compound & symmetry & case & functional & remark & result & measured \\
\hline
tetragonal Sn$_{6}$SiO$_{8}$ & I-4m2, #119 & $\mathrm{Pb_{Sn}}$, 1/12 substitution & r2SCAN+rVV10 & - & theoretical widest gap near the Fermi level 1.453 eV; theoretical gap between filled and empty levels 1.453 eV & - \\
triclinic ordered GaTe$_{0.125}$Se$_{0.875}$ & P1, #1 & $\mathrm{I_{Se}}$ (site 3 of 7), 1/14 substitution & HSE06+D3(BJ) & - & theoretical widest gap near the Fermi level 1.119 eV; theoretical gap between filled and empty levels 0.000 eV & - \\
monoclinic ordered Ge$_{2.5}$Si$_{4.5}$C & Cm, #8 & - & B3LYP & doubtful & theoretical widest gap near the Fermi level 0.340 eV; theoretical gap between filled and empty levels 0.340 eV & - \\
trigonal GeSi$_{5}$C$_{5}$Sn & P3, #143 & vanadium atom occupying a Si lattice site (site 1 of 3), 1/15 substitution & DD-r2SCANH & - & theoretical widest gap near the Fermi level 1.779 eV; theoretical gap between filled and empty levels 1.779 eV; net spin moment of the cell 1 μB; largest spin moment on one atom 0.909 μB & - \\
rhombohedral graphite (carbon) & R-3m, #166 & $\mathrm{Cl_{C}}$, 1/50 substitution & r2SCAN+rVV10 & doubtful: the moment doesn't fit the electron count, so bands are partly filled on this k-mesh & theoretical widest gap near the Fermi level 0.347 eV; theoretical gap between filled and empty levels 0.000 eV & undoped C (diamond): band gap 5.47 eV (near room temperature) \\
trigonal ZnCd$_{2}$Mg$_{3}$Se$_{6}$ & P3m1, #156 & - & TASK & - & theoretical widest gap near the Fermi level 2.713 eV; theoretical gap between filled and empty levels 2.713 eV & - \\
monoclinic Sr$_{2}$Sb$_{2}$O$_{2}$S$_{3}$ & C2/m, #12 & $\mathrm{O_{i}}^{0}$, 27 atoms/cell & r2SCAN+rVV10 & - & theoretical widest gap near the Fermi level 1.504 eV; theoretical gap between filled and empty levels 1.504 eV & undoped Sr2Sb2O2S3 (P21/c): band gap 2.44 eV (powder, diffuse reflectance) \\
monoclinic Cd$_{4}$Mg$_{2}$S$_{3}$Se$_{3}$ & P2/m, #10 & $\mathrm{Cl_{Se}}$ (next to 2 Cd and 4 Mg), 1/6 substitution & DFT-HSE06 & - & theoretical widest gap near the Fermi level 0.950 eV; theoretical gap between filled and empty levels 0.000 eV & - \\
CdSb2O6 & P-31m & As substituting for Sb, 1 in 6 & HSE06@PBE & - & theoretical widest gap near the Fermi level 3.425 eV; theoretical gap between filled and empty levels 3.425 eV & CdSb2O6 (P-31m): optical gap 3.48 eV (at an unstated temperature, from a diffuse-reflectance Tauc plot, on a powder) \\
ScAgSn2Se4 & P2/m & - & M06-SX & - & theoretical widest gap near the Fermi level 0.864 eV; theoretical gap between filled and empty levels 0.864 eV & - \\
trigonal SnPb$_{2}$Se$_{2}$Te & P3m1, #156 & $\mathrm{Sn_{Pb}}^{0}$ (next to 3 Se and 3 Te), 24 atoms/cell & DFT-r2SCAN & doubtful: the cells may differ in a second way, such as a distortion that only some of them made, so their differences needn't come from the stated change & theoretical widest gap near the Fermi level 0.245 eV; theoretical gap between filled and empty levels 0.245 eV & - \\
monoclinic Zn$_{2}$GeSiN$_{4}$ & Pm, #6 & $\mathrm{Va_{Zn}}^{0}$ (4-fold site), 32 atoms/cell & EV93 & - & theoretical widest gap near the Fermi level 1.408 eV; theoretical gap between filled and empty levels 0.072 eV & - \\
KCNSe & P21/c & Cs substituting for K, 1 in 8 & DFT-HSE06 & - & theoretical widest gap near the Fermi level 4.687 eV; theoretical gap between filled and empty levels 4.687 eV & - \\
rhombohedral MoY$_{6}$O$_{12}$ & R-3, #148 & $\mathrm{Se_{O}}$ (next to 4 Y), 1/36 substitution & r2SCAN0 & - & theoretical widest gap near the Fermi level 3.308 eV; theoretical gap between filled and empty levels 3.308 eV & - \\
BaYBSe4 & P21/m & La substituting for Ba, 1 in 8 & DFT-r2SCAN & - & theoretical widest gap near the Fermi level 1.562 eV; theoretical gap between filled and empty levels 0.000 eV & - \\
CdHgTe2 & P3m1 & Al substituting for Cd (site 3 of 3), 1 in 9 & DFT-HSE06 & - & theoretical widest gap near the Fermi level 0.401 eV; theoretical gap between filled and empty levels 0.000 eV & - \\